DFT results

According to r²SCAN+U, UO2(OH) in I4/m, No. 87 has an incompressibility of 50 GPa.
At the PBE level, ScAlSi in Cmcm, No. 63 shows an incompressibility of 97 GPa.
At the r²SCAN level, NiCuHg4 in P4/mmm shows an incompressibility of 80 GPa.
According to PBE, YPdGa2 in Cmcm, No. 63 has an incompressibility of 96 GPa.
At the r²SCAN+rVV10 level, CsAgO2 in Cmcm, No. 63 shows an incompressibility of 31 GPa.
At the r²SCAN level, Au3In3Sn4Bi2 in P3m1, No. 156 shows an incompressibility of 63 GPa.
At the r²SCAN level, Na3Fe2N4 in P-1, No. 2 shows an incompressibility of 61 GPa.
According to r²SCAN, Au4Ti5N4 in P-3m1, No. 164 has an incompressibility of 199 GPa.
At the r²SCAN level, AuUO4 in P21/c, No. 14 shows an incompressibility of 89 GPa.
According to r²SCAN+rVV10, NdSbO4 in P21/c has an incompressibility of 162 GPa.
According to r²SCAN, elpasolite Cs2KScCl6 in Fm-3m, No. 225 has an incompressibility of 20 GPa.
At the r²SCAN level, C15 ZrIr2 shows an incompressibility of 266 GPa.
At the r²SCAN+rVV10 level, MgVO3 in Cmcm, No. 63 shows an incompressibility of 122 GPa.
According to r²SCAN, CrSi2 in Cccm (no spin) has an incompressibility of 216 GPa. As measured, CrSi2 (P6222) has a bulk modulus of 172 GPa (single crystal).
According to PBE, Tb2Ti2O5S2 in I4/mmm, No. 139 has an incompressibility of 133 GPa.
According to r²SCAN+rVV10, GdFe2Si2 in I4/mmm has an incompressibility of 130 GPa.
According to r²SCAN, pyrite-type platinum diphosphide in Pa-3, No. 205 has an incompressibility of 192 GPa.
At the r²SCAN level, EuCuZnP2 in P3m1, No. 156 shows an incompressibility of 82 GPa.
According to r²SCAN, BaPdB2O5 in C2, No. 5 has an incompressibility of 51 GPa.
At the r²SCAN level, CrCuAlSi in P4/nmm, No. 129 shows an incompressibility of 161 GPa.
At the r²SCAN level, SrAgSb in P63/mmc, No. 194 (no spin) shows an incompressibility of 47 GPa.
At the r²SCAN level, ScMoN2 in P63/mmc, No. 194 shows an incompressibility of 281 GPa.
At the r²SCAN level, KLaHg2O4 in C2/m, No. 12 shows an incompressibility of 31 GPa.
According to PBE, EuNi5P3 in Cmcm, No. 63 has an incompressibility of 151 GPa.